DFT results

r2SCAN+rVV10 run on VWSe2S2 (space group P-6m2) finished: bulk modulus = 49 GPa
r2SCAN's bands fitted to HSE06's (with spin-orbit coupling) run on antiperovskite Sr3SbN, temperature: 600, bands: hse06, carriers: holes, doping: 19 finished: band gap of the bands used, in HSE06 with spin-orbit coupling = 0.86 eV
r2SCAN+rVV10 run on Tl2SeO3 (space group P-3m1) finished: net magnetic moment = 0.00 μB per atom
rev-vdW-DF2 run on B2OS2 (space group R-3m) finished: formation energy = -1.11 eV per atom
PBEsol, with HSE06's band energies run on indium aluminum antimonide InAl2Sb3 (space group Cmc21) finished: acoustic phonons' share of the holes' resistance, to the nearest 5% = 10 %, momentum relaxation time of holes = 160 fs, hole mobility from full matrix elements, along the best axis = 1100 cm²/(V s), size of the Seebeck coefficient with 10¹⁸ holes per cm³, by that model = 300 μV/K, holes' density-of-states mass on HSE06's bands = 0.30 mₑ, weighted hole mobility, the mobility times the density-of-states mass to the power 3/2 = 140 cm²/(V s)
HSE06 with spin-orbit coupling where it matters, over all directions run on Li2Ca4SbAsO2 (space group P4/mmm), carriers: both finished: mean electron effective mass = 0.24 electron masses
r2SCAN+rVV10 run on NiWSe2Cl2 (space group P3m1), (11-20) surface finished: surface energy = 1.25 J/m²
r²SCAN run on Na2Ca(PO4)F (space group P21/c) finished: density = 2.91 g/cm³, energy above competing phases = -4 meV/atom, cohesive energy = 5.11 eV/atom [measured: density 2.85 g/cm³ (nacaphite)]
HSE run on Hf2Os4SnGe (space group R-3m) finished: calculated least direct gap = 0.45 eV, calculated band gap with spin-orbit coupling = 0.34 eV
r²SCAN run on GeSi2O6 (space group P43212), (103) surface (remark: may be polar) finished: surface energy = 1.51 J/m²
r2SCAN+rVV10 run on AgGaHfS4 (space group Imma) finished: bulk modulus = 86 GPa
HSE run on BaWNF5 (space group Pmn21) finished: calculated band gap = 5.08 eV
r²SCAN run on Sc6Ti2O13 (space group Cm) finished: density = 3.57 g/cm³, cohesive energy = 7.04 eV/atom
HSE run on aluminum tungsten oxide AlWO4 (space group C2/m) finished: calculated least direct gap = 2.39 eV, density = 7.73 g/cm³, energy above competing phases = -12 meV/atom [measured: density 7.69 g/cm³ (single crystal)]
r²SCAN run on Li2Si3O7 (space group Cmc21) finished: volume = 11.7 Å³ per atom [measured: Li2Si3O7 (Pbcm): volume 11.95 Å³/atom (298 K, diffraction)]
r²SCAN run on La2BeO4 (space group P21/c) finished: density = 6.53 g/cm³, energy above competing phases = 17 meV/atom, cohesive energy = 6.75 eV/atom
r²SCAN run on sodium iridium boride Na3IrB (space group P4/nmm) finished: mean ε2 of the transitions between bands from 800 to 2500 nm = 6.3, mean absorption of a small sphere in water from 700 to 1350 nm = 10.9 μm² per μm³, mean absorption of a small sphere in water from 400 to 700 nm = 63.4 μm² per μm³
r²SCAN run on InGa3Al3 (space group I4mm) finished: density = 5.23 g/cm³, energy above competing phases = 97 meV/atom, states at Fermi level = 0.40 per eV per atom
r2SCAN+rVV10 run on Cs-Au compound CsAu3 (space group R-3m), (0001) surface finished: surface energy = 0.42 J/m²
HSE run on AgCdVO4 (space group Pnma) finished: calculated band gap = 3.53 eV
HSE run on silver palladium platinum sulfide Ag2PdPtS4 (space group C2/m) finished: net magnetic moment = 0.00 μB per atom
r2SCAN+rVV10 run on neodymium nitride NdN (space group R3m), (11-20) surface (remark: 4f levels left out) finished: ionization potential = 3.15 eV
r²SCAN run on Cs2GeO3 (space group C2/m), temperature: 300 finished: lattice thermal conductivity in its best direction at 300 K by the Boltzmann equation in r2SCAN = 0.81 W/(m K), mean lattice thermal conductivity with one isotope of each element at 300 K by the Boltzmann equation in r2SCAN = 0.71 W/(m K), share of the heat-carrying phonons' scattering that is by four-phonon collisions at 300 K by the Boltzmann equation in r2SCAN = 29.0 %, free path beyond which half of the heat is carried at 300 K by the Boltzmann equation in r2SCAN = 5.2 nm, lattice thermal conductivity along a at 300 K by the Boltzmann equation in r2SCAN = 0.77 W/(m K), lattice thermal conductivity along b at 300 K by the Boltzmann equation in r2SCAN = 0.62 W/(m K)
r2SCAN+U run on lanthanum cerium copper oxide LaCeCuO4 (space group P3m1) finished: bulk modulus = 128 GPa
r2SCAN+rVV10 run on TlSiSe3 (space group R-3) finished: shear modulus = 13 GPa, Young's modulus = 35 GPa
r²SCAN run on K8Ba4Y4Se11SI3Br (space group P21/m) finished: formation energy = -2.01 eV per atom
r²SCAN run on beryllium silicide Be8Si3 (space group Ibam), (031) surface (remark: perhaps lowered by a distortion) finished: surface energy = 0.37 J/m²
HSE run on GaNbO4 (space group C2/m) finished: calculated band gap = 5.12 eV
r²SCAN run on calcium magnesium nitride CaMg2N2 (space group P-3m1) finished: formation energy = -0.99 eV per atom
r²SCAN run on TiV6O8F6 (space group C2/m) finished: density = 3.79 g/cm³, energy above competing phases = 53 meV/atom, cohesive energy = 5.86 eV/atom, states at Fermi level = 0.12 per eV per atom
PBEsol, with HSE06's band energies run on bct-BN, carriers: holes finished: hole mobility from full matrix elements, along the best axis = 590 cm²/(V s), hole mobility in the basal plane, where the crystal is tetragonal, trigonal or hexagonal = 590 cm²/(V s), hole mobility along c, where the crystal is tetragonal, trigonal or hexagonal = 360 cm²/(V s), weighted hole mobility, the mobility times the density-of-states mass to the power 3/2 = 1400 cm²/(V s), momentum relaxation time of holes = 250 fs, size of the Seebeck coefficient with 10¹⁸ holes per cm³, by that model = 510 μV/K
HSE run on reidite (ZrSiO4) (space group I41/a) finished: volume = 9.8 Å³ per atom [measured: volume 10.09 Å³/atom (diffraction)]